{"compound": "ScIn3Al2N6", "space_group": "P3m1", "method": "B3LYP", "calculated widest gap near the Fermi level [eV]": 2.343, "calculated gap between filled and empty levels [eV]": 2.343}
{"compound": "In2GaAlO6", "space_group": "P-6m2", "system": "neutral In interstitial, 30-atom cell", "method": "PBEsol", "calculated widest gap near the Fermi level [eV]": 1.912, "calculated gap between filled and empty levels [eV]": 0.000}
{"compound": "KBa4Sb3O", "space_group": "I4/mcm, tetragonal", "system": "Ba_i^0, 36-atom simulation cell", "method": "HSEsol", "remark": "doubtful: a missing or small moment may come from starting with too little spin, or none", "calculated widest gap near the Fermi level [eV]": 1.237, "calculated gap between filled and empty levels [eV]": 0.137, "net spin moment of the cell [μB]": 0.000, "largest spin moment on one atom [μB]": 0.000}
{"compound": "ordered Sb2Se1.5Te1.5", "system": "S_Te (site 3 of 3) in a sheet, 1 out of 6", "method": "HSE06@PBE", "calculated widest gap near the Fermi level [eV]": 0.820, "calculated gap between filled and empty levels [eV]": 0.820}
{"compound": "Na2AgAl3O6", "space_group": "C2/m, monoclinic", "system": "Pb_Al (site 2 of 2), 1 out of 12", "method": "r2SCAN", "calculated widest gap near the Fermi level [eV]": 1.560, "calculated gap between filled and empty levels [eV]": 0.000}
{"compound": "ordered LaCl1.5Br1.5", "space_group": "Pm, monoclinic", "method": "PBEsol", "calculated widest gap near the Fermi level [eV]": 3.470, "calculated gap between filled and empty levels [eV]": 3.470}
{"compound": "ordered In0.25Ga0.75N", "space_group": "P6_3mc, hexagonal", "method": "PBEsol", "calculated widest gap near the Fermi level [eV]": 1.122, "calculated gap between filled and empty levels [eV]": 1.122, "expt.": "In0.25Ga0.75N (alloy, wurtzite, P63mc): band gap = 2.71 eV (film, spectroscopic ellipsometry)"}
{"compound": "WSeS", "space_group": "P-6m2, hexagonal", "method": "PBE+D3(BJ)", "calculated widest gap near the Fermi level [eV]": 0.579, "calculated gap between filled and empty levels [eV]": 0.579, "expt.": "WSeS (P3m1): optical gap = 1.9 eV (film, 1 layer, 0 K, photoluminescence)"}